First-principles data

| formula | theory | volume per atom [Å^3/atom] | experimental value |
|---|---|---|---|
| L12 HfRh<sub>3</sub> | MACE-MPA-0 (machine-learned potential) | 15.5 | volume = 14.96 Å³/atom (diffraction) |